First-principles data

When CHf2N3Ti2 (Pmmm, No. 47) is calculated with DFT-PBEsol, the formation energy is -1.7 eV atom⁻¹.
We ran DFT-HSE06 on CuPtAl2 (Cmmm) and found that its wavenumber of the lowest-lying optical phonon at the Brillouin zone centre (negative if imaginary) is 96.57 1/cm.
When PbCdSn2Te4 (Pmmm) is calculated with PET-MAD-S 1.6 (machine-learned potential), the highest phonon frequency at q = 0 for the cell used in the calculation is 114.8 1/cm.
When fluorite-type cobalt disilicide (under biaxial strain of +2% in the (001) plane) is calculated with DFT-r2SCAN, the DOS near E_F (about ±0.2 eV) is 0.333 states/eV per atom, the Fermi-surface average of v_F is 7.612 10⁵ m/s, the ħω_p (directional average) is 6.433 eV, the ħω_p,ab is 6.548 eV, the ħω_p,c is 6.197 eV and the direction-averaged resistivity scaling figure of merit (ρ_0λ) is 9.475 10⁻¹⁶ Ω m². In experiments on unstrained CoSi2 (Fm-3m), the plasma energy is 5.8 eV (optical).
When AgHgBiF6 (P3) is calculated with SevenNet-l3i5 (machine-learned potential), the cell volume per atom is 14 Å^3/atom.
When L12 InPt3 (under uniaxial strain of +3.6% in the [001] direction) is calculated with r2SCAN+SOC, the DOS near E_F (about ±0.2 eV) is 0.703 states/eV per atom, the Fermi-surface average of v_F is 3.497 10⁵ m/s and the uniaxial stress (tension positive) is 5.466 GPa.
When ClI2Rb3 (Cmcm, No. 63) is calculated with r2SCAN+rVV10, the hole effective mass m_h* harmonically averaged over directions is 1.355 m_e and the formation energy referenced to the P63/mmc phases of RbI and RbCl is 20.40 meV per atom.
When Sn2HfSiO6 (R3) (-3% biaxial strain in the (0001) plane) is calculated with G0W0+BSE, the optical gap (lowest bright exciton) is 4.361 eV and the 589 nm refractive index with excitonic contributions included is 2.178.
We ran DFT-r2SCAN on SnSi4C5 (I-4m2) and found that its elastic modulus C33 is 360.9 GPa, its elastic modulus C44 is 207.2 GPa, its VRH Poisson's ratio is 0.179, its H_V (empirical estimate) is 25.41 GPa, its polycrystalline P-wave velocity is 10.04 km/s and its speed of sound (shear waves, polycrystal) is 6.283 km/s.
We ran DFT-r2SCAN on CaSn4S5 (Immm) and found that its cell volume per atom is 24 Å^3/atom.
When Ga2PdY (R-3m, No. 166) is calculated with HSEsol, the calculated electronic band gap is 0.0 eV.
We ran DFT-PBEsol on mercury sulfide (Pmmn, No. 59) and found that its cell volume per atom is 28 Å^3/atom. In the lab, HgS (F-43m) shows a volume of 25.05 Å³/atom (diffraction).